Simulation summary

Na₂SnO₃ in C2/m, No. 12 / HSE06 hybrid DFT / computed minimum direct band gap 4.57 eV [experiment: Na2SnO3 (C2/c): band gap = 4.2 eV (powder, diffuse reflectance at room temperature)]
CsPO₂S in P1̄, No. 2 / HSE06 hybrid DFT / computed minimum direct band gap 5.56 eV
MgSc₂O₄ in R3m, No. 160 / HSE06 hybrid DFT / computed minimum direct band gap 5.89 eV
CaHCl in P6̄m2, No. 187 / r2SCAN meta-GGA / computed minimum direct band gap 4.93 eV
La₂ZnSiO₆ in R3̄, No. 148 / r2SCAN meta-GGA / computed minimum direct band gap 4.79 eV
KLiSe in P4/nmm, No. 129 / HSE06 hybrid DFT / computed minimum direct band gap 3.55 eV
LiZnSi₂P in R3m, No. 160 / HSE06 hybrid DFT / computed minimum direct band gap 1.74 eV
WO₂I₂ in C2/c, No. 15 / HSE06 hybrid DFT / computed minimum direct band gap 0.55 eV
LiBiS₂ in R3̄m, No. 166 / HSE06 hybrid DFT / computed minimum direct band gap 1.99 eV
ZnGeSbP in Cc, No. 9 / HSE06 hybrid DFT / computed minimum direct band gap 1.35 eV / computed band gap including spin-orbit coupling 1.11 eV
ZnGa2TiN4 in I-42m / r2SCAN meta-GGA / computed minimum direct band gap 3.44 eV
TiO(SO4) in Cmcm / r²SCAN+D3 / computed minimum direct band gap 2.67 eV